First-principles data

| compound | space group | case | lab value | method | remark | result |
|---|---|---|---|---|---|---|
| barium indium oxide BaIn$_2$O$_4$ | P2$_1$/m, no. 11 | biaxially strained by -0.8% in the (100) plane | unstrained BaIn2O4 (monoclinic, P21/c): band gap 2.8 eV (powder, diffuse reflectance) | PBEsol | - | computed minimum direct band gap 2.375 eV |
| zirconium tantalum molybdenum sulfide ZrTaMo$_2$S$_8$ | Pmm2, no. 25 | - | - | r2SCAN | - | computed bandgap 0.00 eV |
| C6H5NO3 | P21/m | - | - | r2SCAN+D3(BJ)-ATM | - | hole effective mass m$_h$* harmonically averaged over directions 2.743 m_e |
| calcium vanadium oxide CaV$_2$O$_4$ | Fd$\bar{3}$m, no. 227 | - | - | MS1 | - | magnetic moment 0.57 μB/atom |
| intermetallic MoNi$_5$ | P$\bar{6}$2m, no. 189 | at p = 15 GPa | - | EAM (force field) | - | V/N 10.7 Å³/atom |
| carbon dioxide | Pbcn, no. 60 | - | CO2 (Pa-3): volume 14.82 Å³/atom (150 K, diffraction) | rev-vdW-DF2 | - | V/N 14.6 Å³/atom |
| C$_7$H$_8$Cl$_2$O$_4$ | C2, no. 5 | at p = 2 GPa | C7H8Cl2O4 (C2) at ambient pressure: volume 11.42 Å³/atom (100 K, diffraction) | r2SCAN+D3(BJ)-ATM | - | V/N 9.9 Å³/atom |
| gamma-manganese dioxide | C2/m, no. 12 | - | - | r2SCAN | not the ground state | magnetic moment 1.00 μB/atom |
| cementite-type Cr$_3$C | - | - | - | r2SCAN+rVV10 | - | computed bandgap 0.00 eV |
| intermetallic CoNiPt$_2$ | Pmm2, no. 25 | - | - | WC | - | D(E) averaged from about 0.4 eV below to about 0.4 eV above E$_F$ 1.279 states/eV per atom; spin polarization near E$_F$ -39.96 %; maximum site-projected spin moment 1.928 Bohr magnetons |
| Ag$_2$ZnSiSSe$_3$ | Cm, no. 8 | +2.4% biaxial (001) strain at constant perpendicular cell length | - | GW (G0W0@r2SCAN) | - | computed bandgap 1.77 eV |
| intermetallic MoCo$_4$Al$_5$ | P4/mmm, no. 123 | biaxially strained by +1.2% in the (001) plane | - | PET-OMat-S (machine-learned potential) | - | strain energy per atom 2.279 meV atom⁻¹; ⟨σ$_∥$⟩ (tension positive) 2.488 GPa |
| cobalt copper selenide Co$_4$CuSe$_8$ | F$\bar{4}$3m, no. 216 | biaxially strained by -0.5% in the (111) plane | - | GAM | - | V/N 20.2 Å³/atom |
| thulium manganese germanide TmMn$_2$Ge$_2$ | I4/mmm, no. 139 | +3% biaxial (110) strain at constant perpendicular cell length | unstrained TmMn2Ge2 (I4/mmm): ordered moment 6.63 μB (polycrystal, for Tm, 2 K, neutron powder diffraction) | HSE06 | - | D(E) averaged from about 0.2 eV below to about 0.2 eV above E$_F$ 0.222 states/eV per atom; spin polarization near E$_F$ -26.88 %; maximum site-projected spin moment 3.781 Bohr magnetons |
| intermetallic Zr$_3$Sn | P6$_3$/mmc, no. 194 | - | - | r2SCAN | - | D(E) averaged from about 0.2 eV below to about 0.2 eV above E$_F$ 0.796 states/eV per atom |
| Hf$_2$B$_3$C | Imm2, no. 44 | - | - | LAK | - | computed bandgap 0.00 eV |
| Ga$_2$SnSi$_3$O$_{11}$ | P1, no. 1 | - | - | r2SCAN+D3(BJ) | - | m$_e$* 0.59 m_e |
| Ti$_3$S$_5$Te | P31m, no. 157 | constrained to the Hf$_3$S$_5$Te lattice | - | rev-vdW-DF2 | - | G$_{VRH}$ 14.52 GPa; Hill-averaged Young's modulus 31.18 GPa; stiffness matrix element C11 75.03 GPa; stiffness matrix element C12 4.80 GPa; stiffness matrix element C13 -0.37 GPa |
| MgSrO4 | C2/m | at 12 GPa | - | M11 | - | computed bandgap 10.12 eV |
| NiAs-type NbS | P63/mmc | -1.5% uniaxial strain along [11-20] | unstrained NbS (P63/mmc): volume 15.42 Å³/atom (diffraction) | r2SCAN+SOC | - | V/N 15.5 Å³/atom |
| bismuth dioxide | C2/c, no. 15 | +3% biaxial (001) strain at constant perpendicular cell length | unstrained BiO2 (C2/c): optical gap 2.0 eV (at an unstated temperature) | evGW0@r2SCAN | - | computed minimum direct band gap 2.198 eV |
| barium calcium palladium silicide BaCaPd$_2$Si$_2$ | P4mm, no. 99 | - | - | LDA | - | D(E) averaged from about 0.2 eV below to about 0.2 eV above E$_F$ 0.696 states/eV per atom |
| strontium rhodium platinum silicide Sr$_2$RhPt$_3$Si$_4$ | P$\bar{4}$m2, no. 115 | - | - | PBEsol | - | D(E) averaged from about 0.2 eV below to about 0.2 eV above E$_F$ 0.459 states/eV per atom; G$_{VRH}$ 51.81 GPa; Hill-averaged Young's modulus 137.3 GPa; stiffness matrix element C11 196.2 GPa; stiffness matrix element C12 76.01 GPa; stiffness matrix element C13 110.8 GPa |
| Be$_2$Sn$_2$P$_3$Sb | C2, no. 5 | - | - | r2SCAN | - | V/N 21.7 Å³/atom |